compound; symmetry; case; method; result; experiment
InAu2Sb; R-3m; -; DFT (r2SCAN); softest optical mode frequency at q = 0 (negative if unstable) 80.36 cm⁻¹; -
ordered Al0.5In0.5Sb; P-4m2, #115; -; DFT (r2SCAN); "average lattice thermal conductivity at room temperature 17.71 W/(m·K); phonon thermal conductivity perpendicular to the c-axis at room temperature 19.01 W/(m·K); c-axis κ_lat at room temperature 15.11 W/(m·K); lattice thermal conductivity (κxx + κyy + κzz)/3 at room temperature with one isotope per element 17.86 W/(m·K)"; -
In2ZnAu; P63/mmc, #194; -; DFT (r2SCAN); DOS within ~0.2 eV of EF 0.329 states/eV per atom; -
β-TaNO; P21/c, #14; +2% (001) biaxial strain; DFT (r2SCAN); "cell parameter a 5.070 Å; lattice parameter b 5.136 Å; c lattice constant 5.129 Å; density 10.68 g/cm³; nearest-neighbor distance averaged over all atoms 2.056 Å; shortest center-to-vertex distance in the Ta coordination polyhedron 2.048 Å"; TaNO (baddeleyite (monoclinic), P21/c): a = 4.967, b = 5.035, c = 5.183 Å (300 K, powder XRD, on the paper's own axes)